compound; space group; system; theory; remark; result; observed
ordered WS₀.₇₅Se₁.₂₅; P3m1, no. 156; -; rev-vdW-DF2; -; volume 19.8 Å³ per atom; -
barium calcium vanadium oxide (BaCa₂V₆O₁₅); P1, no. 1; -; PBE+U; -; formation energy -2.74 eV per atom; -
intermetallic Ce₃Tl; Pm-3m, no. 221; ε_biax = +2% in the (001) plane; GGA-PBEsol; -; volume 26.5 Å³ per atom; -
As1 B2 N1; P-4m2, no. 115; constrained to the B₂NP lattice; PW91; without LO-TO splitting; highest zone-center phonon frequency 909 cm⁻¹; -
indium niobium sulfide (InNbS₄); -; atomically thin sheet; LDA; -; electron affinity 6.14 eV; -
hafnium tantalum tin sulfide (HfTaSn₂S₈); -; atomically thin sheet, under an in-plane biaxial strain of -1.5%; LDA; -; work function 5.91 eV; -
ordered ZnS₀.₅Te₀.₅; R3m, no. 160; ε_[0001] = +0.75%, uniaxial; r²SCAN; -; lowest optical phonon at the zone centre (negative if imaginary) 55.64 cm⁻¹; -
Tl2Ga2SeTe3; Fmm2; -; MACE-MPA-0 (machine-learned potential); -; volume 31.7 Å³ per atom; -
intermetallic Ru₂CoNiAl₄; R-3m, no. 166; -; revTPSS; -; density of states within about 0.2 eV of the Fermi level 0.202 states/eV per atom; -
Nb2P5; Pnma; -0.5% biaxial strain in the (001) plane; GGA-PBE; -; "longest distance from Nb to its first shell of neighbours 2.991 Å; strain normal to the (001) plane 0.248 %"; -
open-framework Si (Si24); Cmcm; -3.6% uniaxial strain along [010]; HSE06@PBE; -; computed band gap 0.81 eV; unstrained Si (open-framework Si24, Cmcm): band gap = 1.3 eV (quasidirect)
lithium cobalt tantalum oxide (Li₂Co₃TaO₈); R-3m, no. 166; -; MACE-MPA-0 (machine-learned potential); -; bulk modulus 84 GPa; -
tin zinc sulfide (Sn₄ZnS₅); I4/mmm, no. 139; -; MACE-MPA-0 (machine-learned potential); -; "elastic constant C11 59.68 GPa; elastic constant C12 30.67 GPa; elastic constant C13 10.76 GPa; elastic constant C33 42.81 GPa; elastic constant C44 -11.95 GPa"; -
chalcopyrite copper indium disulfide; -; -; mBJ; -; computed smallest direct gap 0.686 eV; band gap = 1.55 eV (chalcopyrite, single crystal, optical absorption)
ordered Si₂.₅Ge₀.₅C₂; R3m, no. 160; -; LDA; -; volume 11.9 Å³ per atom; -
Mo1 Se1 Te1; P6₃mc, no. 186; ε_biax = +0.8% in the (0001) plane; PBE+D3(BJ); without LO-TO splitting; highest zone-center phonon frequency 320 cm⁻¹; -
Al1 B5 Sb6; P-62m, no. 189; -; PBEsol+D3(BJ); -; density of states within about 0.4 eV of the Fermi level 0.133 states/eV per atom; -
intermetallic Pt₃Cd₃Sn₂; Pm, no. 6; ε_biax = -1% in the (001) plane; MACE-MPA-0 (machine-learned potential); doubtful: it relaxed to a cell whose proportions differ from the given one's by over 8%; volume 20.4 Å³ per atom; -
LaFe3Si2; P6/mmm; no spin; LDA; doubtful: it includes the strain energy of another functional's geometry; energy relative to the ferromagnetic start 28.30 meV per Fe atom; -
TaRu2Al; P4/mmm; -; GGA-PBE; without LO-TO splitting; highest zone-center phonon frequency 352 cm⁻¹; -
B1 hafnium(IV) carbide; -; -; PW91; -; volume 12.6 Å³ per atom; -
lithium silver fluoride (LiAgF₂); Cm, no. 8; -; GGA-PBEsol; -; volume 11.5 Å³ per atom; -
cesium lutetium sulfide (CsLuS₂); P6₃/mmc, no. 194; ε_biax = -1.5% in the (0001) plane; PET-OMAD-S+D3(BJ) (machine-learned potential); -; "energy relative to the unstrained cell 4.031 meV/atom; mean in-plane stress, positive in tension -1.517 GPa"; -
ordered Sn₀.₅Ge₀.₅; P6₃mc, no. 186; ε_biax = -1.2% in the (11-20) plane; PET-OMAD-S (machine-learned potential); without LO-TO splitting; highest zone-center phonon frequency 229 cm⁻¹; -